compound	space group	case	method	remark	result	measured
ordered In0.125Al0.875N	Cm	lattice fixed to that of GaAl7N8	PBEsol	-	nearest-neighbor distance averaged over all atoms 1.875 Å; mean distance d_avg of the 4 nearest atoms from the In site 2.063 Å	-
ordered Sc2Se1.5Te1.5	P2/m	-	PBE+D3(BJ)	-	mass density 5.158 g/cm^3; nearest-neighbor distance averaged over all atoms 2.700 Å; length of lattice vector a 6.828 Å; cell length b 3.934 Å; unit-cell edge length c 9.819 Å; lattice angle β of the conventional cell 102.6 deg	-
ordered Sn0.25Ge0.25Si0.5O2	Immm	pressure: 6 GPa	PBEsol	-	length of lattice vector a 5.723 Å; cell length b 6.101 Å; unit-cell edge length c 6.250 Å; mass density 5.715 g/cm^3; nearest-neighbor distance averaged over all atoms 1.812 Å; shortest O nearest-neighbour distance 1.766 Å	-
Sn	Pm-3m	-	r2SCAN+SOC	doubtful	density of electronic states g(E) within roughly 0.4 eV on either side of the Fermi level 0.480 states/eV per atom	-
LiAlBr4	Cmmm	-	r²SCAN	-	hole effective mass (harmonic mean over directions) 1.096 m_0	-
Zr8CN3	C222	at 4 GPa	PBEsol	-	density of electronic states g(E) within roughly 0.4 eV on either side of the Fermi level 0.490 states/eV per atom	-
InS	-	freestanding sheet, uniaxial strain of +1.5% in the sheet plane, transverse to the shortest primitive vector	LDA	-	electron effective mass 0.22 m_0	-
Nb2CP MAX phase	-	-	LDA	-	density of electronic states g(E) within roughly 0.2 eV on either side of the Fermi level 0.314 states/eV per atom	-
Mg2ZrSnO6	P4/mmm	-	SevenNet-l3i5 (machine-learned potential)	without LO-TO splitting	highest Γ-point phonon frequency 839 cm⁻¹	-
ordered Cd0.75Hg0.25S0.75Se0.25	P3m1	-	SevenNet-0 (machine-learned potential)	-	elastic stiffness coefficient c44 11.69 GPa; VRH Poisson's ratio 0.371; polycrystalline longitudinal elastic wave velocity vl 3.506 km/s; isotropic aggregate VS 1.588 km/s; Debye temperature from elastic wave velocities 177.0 K	-
EuMn2Fe2Ge2	Pmn21	-	PBE+U	-	maximum spin magnetic moment on a single atom 6.680 μB	-
CoMn3B2	Fmm2	-	MACE-MPA-0 (machine-learned potential)	-	V/N 8.6 Å^3/atom	-
ordered Si0.5Ge0.5	P6_3/mmc	-	PBE	-	V/N 18.4 Å^3/atom	-
PtAgCu2	P2/m	-1% biaxial strain in the (001) plane	PBEsol	-	density of electronic states g(E) within roughly 0.2 eV on either side of the Fermi level 0.352 states/eV per atom; mean Fermi velocity ⟨vF⟩ 7.143 10⁵ m/s; strain energy 2.887 meV/atom; average in-plane stress (tensile positive) -3.378 GPa	-
AlB3N4	Pmm2	pressure: 3 GPa	PBE+D3(BJ)	-	distance from B to its farthest first-shell neighbor 1.575 Å; (V − V0)/V0 -7.366 %	-
MgCdZnTe3	P3m1	-	PBE+D3(BJ)	doubtful: it includes the strain energy of another functional's geometry	formation energy from the elements -0.48 eV per atom	-
ordered SnSSe0.5Te0.5	P3m1	+1.5% equibiaxial strain in (0001)	r2SCAN+D3(BJ)	-	density of electronic states g(E) within roughly 0.2 eV on either side of the Fermi level 0.210 states/eV per atom	-
KCoGeO4	Pna2_1	-	PBE+U	-	formation energy from the elements -1.84 eV per atom	-
tetragonal GeS2	I-42d	-	r2SCAN+D3(BJ)	-	V/N 23.3 Å^3/atom	volume 22.88 Å³/atom (diffraction)
HfZr2S6	I4/mmm	-	PBEsol	-	mass density 5.207 g/cm^3; nearest-neighbor distance averaged over all atoms 2.668 Å; length of lattice vector a 4.365 Å; unit-cell edge length c 18.52 Å; mean distance d_avg of the 4 nearest atoms from the S site 2.673 Å	-
TaSnPt2Te8	P2/m	+0.75% biaxial strain in the (001) plane	r2SCAN+D3(BJ)	-	length of lattice vector a 5.944 Å; cell length b 8.266 Å; unit-cell edge length c 6.868 Å; mass density 8.418 g/cm^3; nearest-neighbor distance averaged over all atoms 2.754 Å; shortest Sn nearest-neighbour distance 2.935 Å	-
ordered Na0.5Li0.5Pd3	C2/m	+2% biaxial (001) strain at constant perpendicular cell length	r²SCAN	-	nearest-neighbor distance averaged over all atoms 2.733 Å; shortest Li nearest-neighbour distance 2.708 Å; distance from Li to its farthest first-shell neighbor 2.844 Å	-
In2CTe	R-3m	-	PBE	-	density of electronic states g(E) within roughly 0.2 eV on either side of the Fermi level 0.345 states/eV per atom; mean Fermi velocity ⟨vF⟩ 7.873 10⁵ m/s	-
HfNbTi2Si4	Pmmm	at 7.5 GPa	r²SCAN	-	V/N 14.8 Å^3/atom	-
CoNiIn2	P4/mmm	-1.6% equibiaxial strain in (001)	PBEsol	-	εzz (z normal to the (001) plane) 2.642 %	-
LiNbS3	P4mm	-	PBEsol	-	formation energy from the elements -0.85 eV per atom	-
wurtzite CdS	P6_3mc	+1.2% equibiaxial strain in (0001)	LDA	-	strain energy 2.107 meV/atom; average in-plane stress (tensile positive) 1.228 GPa	-
Cs2PbSnCl6	P4/mmm	-	PET-OMat-S (machine-learned potential)	-	formation energy from the elements -1.66 eV per atom	-
FePb2TaO6	Fm-3m	-3% uniaxial strain along [001]	PBE	not the ground state	net magnetic moment μ 0.50 μB per atom	-
ZrSnO4	Cmmm	-2% biaxial strain in the (010) plane	PBEsol	-	strain energy 18.79 meV/atom	-
BaSrSnTiO6	Pmm2	-	SevenNet-l3i5 (machine-learned potential)	without LO-TO splitting	highest Γ-point phonon frequency 729 cm⁻¹	-
Sc5InN6	C2/m	-	HSE06	-	calculated min. direct gap 1.581 eV	-